formula & symmetry & method & remark & computed energy gap [eV] & lab value \\
\hline
RhGa15Ge4Sb8Te4 & Cm & HSE06 & - & 0.00 & - \\
monoclinic Sr$_{5}$As$_{2}$P$_{6}$ & C2/m, No. 12 & r²SCAN+rVV10 & - & 1.27 & - \\
orthorhombic Ti$_{6}$Ge$_{5}$ & Ibam, No. 72 & r²SCAN & - & 0.00 & - \\
ZrMo2O8 & C2/c & DD-r²SCANH with spin-orbit coupling & - & 5.13 & - \\
tetragonal SnMgAg$_{2}$Se$_{4}$ & I-42m, No. 121 & HSE06 & - & 1.02 & - \\
monoclinic W$_{8}$Ti$_{8}$AgTl$_{7}$O$_{40}$F$_{8}$ & Cm, No. 8 & r²SCANh & - & 3.96 & - \\
orthorhombic yttrium indium oxide (YInO$_{3}$) & Ibca, No. 73 & HSE06 & - & 3.65 & YInO3 (P63cm): band gap 3.8 eV (powder, diffuse reflectance edge) \\
manganese metagermanate ilmenite & - & HSE06 & - & 3.57 & - \\
GeF3 & Fm-3m & HSE06 & - & 5.16 & - \\
Ruddlesden-Popper CoNdSrO$_{4}$ & I4mm, No. 107 & HSE06 & 4f levels left out & 2.91 & - \\
tetragonal Ba$_{5}$OS$_{4}$ & I4, No. 79 & HSE06 & - & 3.25 & - \\
monoclinic ThCu$_{2}$Ba$_{2}$Te$_{5}$ & C2/m, No. 12 & r²SCAN+rVV10 & - & 0.45 & - \\
TiNbOs & Cmcm & r²SCAN & - & 0.00 & - \\
beta-yttrium trialuminide & R-3m, No. 166 & r²SCAN & - & 0.00 & - \\
CsSnTeSe2 & P-1 & r²SCAN+rVV10 & - & 0.87 & - \\
monoclinic Hg$_{3}$O$_{5}$As & P2$_{1}$/c, No. 14 & HSE06 & - & 2.63 & - \\